Simulation summary

formula & space group & system & functional & remark & result & measured \\
\hline
cementite-type tricobalt carbide & - & - & WC & - & electronic DOS in a window of about ±0.4 eV centered on the Fermi energy 1.081 states/eV per atom; spin polarisation of the electronic states near the Fermi level -56.01 %; largest on-site spin moment 1.115 μB & - \\
CuIn2Sn3 & P63/mmc & - & TPSS & doubtful & electronic DOS in a window of about ±0.4 eV centered on the Fermi energy 0.496 states/eV per atom & - \\
Al10MoNb & R-3 & - & PBEsol & - & electronic DOS in a window of about ±0.4 eV centered on the Fermi energy 0.223 states/eV per atom & - \\
Mo3RuSi8 & Cmmm & -1% uniaxial deformation along [010] & PBEsol & - & electronic DOS in a window of about ±0.4 eV centered on the Fermi energy 0.322 states/eV per atom; E_strain 1.741 meV atom⁻¹; stress along the uniaxial loading direction (positive for tension) -3.690 GPa & - \\
MoSi8Ti3 & C222 & - & r2SCAN+rVV10 & - & electronic DOS in a window of about ±0.4 eV centered on the Fermi energy 0.295 states/eV per atom & - \\
Ca3PTaO7 & I4mm & - & PBE+D3(BJ) & - & electronic DOS in a window of about ±0.4 eV centered on the Fermi energy 0.060 states/eV per atom & - \\
CHf3Mo3N5 & P2/m & - & PBE & - & electronic DOS in a window of about ±0.4 eV centered on the Fermi energy 0.397 states/eV per atom & - \\
ReS4W & P21/m & at 2 GPa & LAK & - & electronic DOS in a window of about ±0.4 eV centered on the Fermi energy 0.289 states/eV per atom & - \\
CoNi7Si4 & P-3m1 & at 20 GPa & r2SCAN+rVV10 & - & electronic DOS in a window of about ±0.4 eV centered on the Fermi energy 0.488 states/eV per atom & - \\
ordered Si3.5Ge1.5C2 & Imm2 & under biaxial strain of -3.6% in the (001) plane, other dimensions fixed & PBEsol & - & electronic DOS in a window of about ±0.4 eV centered on the Fermi energy 0.163 states/eV per atom; average in-plane stress (tensile positive) -13.31 GPa & - \\
Co3Sn2S2 & R-3m & no spin & PBEsol & - & electronic DOS in a window of about ±0.4 eV centered on the Fermi energy 0.581 states/eV per atom; energy difference ΔE relative to the calculation started from ferromagnetic (FM) order 8.51 meV per Co atom & - \\
CrCs3F12Mn2 & Amm2 & - & PBEsol & - & electronic DOS in a window of about ±0.4 eV centered on the Fermi energy 0.149 states/eV per atom; spin polarisation of the electronic states near the Fermi level 99.90 %; largest on-site spin moment 3.160 μB & - \\
Ge2HfNi & Pmmn & - & revPBE & - & electronic DOS in a window of about ±0.4 eV centered on the Fermi energy 0.418 states/eV per atom & - \\
Si3Sr5 & I4/mcm & (001)-plane biaxial strain: +0.5% & PBE & doubtful & electronic DOS in a window of about ±0.4 eV centered on the Fermi energy 0.482 states/eV per atom & - \\
manganese bismuthide (MnBi) & P63/mmc & AFM, alternating (10-10) planes & RPBE & - & electronic DOS in a window of about ±0.4 eV centered on the Fermi energy 0.762 states/eV per atom; largest on-site spin moment 3.425 μB & MnBi (P63/mmc): ordered moment 4.18 μB (for Mn, 10 K, neutron powder diffraction) \\
Ag3In8Ni & C2 & +0.5% uniaxial deformation along [001] & PBEsol & doubtful & electronic DOS in a window of about ±0.4 eV centered on the Fermi energy 0.376 states/eV per atom & - \\